Within HSE06 hybrid DFT, Al₂BaO₆Ti (R3̄) is found to have a calculated bandgap energy of 5.10 eV. As measured, unstrained K2TeI6 (P21/c) has an optical gap of 1.38 eV (optical). Within DD-RSH-CAM, K2TeI6 (I4/m) (on the lattice of K2TeAt6) is found to have a calculated bandgap energy of 2.89 eV. Within SCAN, F₆Li₂Nb (P312) is found to have a calculated bandgap energy of 0.00 eV. Ga3Se2S (P3m1) (at 2 GPa) was studied in PBE0-1/3, where its calculated bandgap energy equals 2.89 eV.